Calculations on Si5 Sn1 (P-3m1, trigonal) with GFN1-xTB (tight binding) yield a volume per atom of 23.4 Å³ per atom.

With PET-OMat-S (machine-learned potential), we obtain for Co6 Ge3 Mg1 Si3 (P-6m2, hexagonal) a volume per atom of 12.5 Å³ per atom.

With MACE-MPA-0+D3(BJ) (machine-learned potential), we obtain for Na2 Nb1 O6 P1 (R32, rhombohedral) a volume per atom of 14.1 Å³ per atom.

Calculations on Ca1 O5 V2 (Pmmn, orthorhombic) with PBE+U yield a volume per atom of 13.2 Å³ per atom.

Experiment gives LaOCl (P4/nmm) a volume of 19.46 Å³/atom (diffraction). With PBEsol, we obtain for tetragonal LaOCl a volume per atom of 19.2 Å³ per atom.

Calculations on Cs2 F6 Mn1 (Fm-3m, cubic) with PET-OMat-S (machine-learned potential) yield a volume per atom of 21.3 Å³ per atom.

Calculations on Ag1 Br4 Cu1 Rb1 (P42/mmc, tetragonal) with r2SCAN yield a volume per atom of 35.0 Å³ per atom.

Calculations on Ba3 O12 Sn4 Sr1 (Pmm2, orthorhombic) (uniaxial strain ∥ [100]: -1.2%) with rigid-ion Morse (force field) (remark: doubtful) yield a volume per atom of 13.8 Å³ per atom.